Simulation summary

compound  space group  experiment  theory  C33 [GPa]  C44 [GPa]  C66 [GPa]
theta-CuAl2  I4/mcm  -  optB86b-vdW  192  23.8  46.6
silver gold telluride (AgAuTe4)  P2/c  -  MS2  88.2  18.2  32.8
BiCuOSe  P4/nmm  -  r2SCANh  112  28.2  47.2
hexagonal TiB2  -  C33 = 440 GPa (single crystal), C44 = 262.6 GPa (single crystal, 300 K), C66 = 299 GPa (single crystal, 300 K, rectangular parallelepiped resonance)  rVV10  437  256  287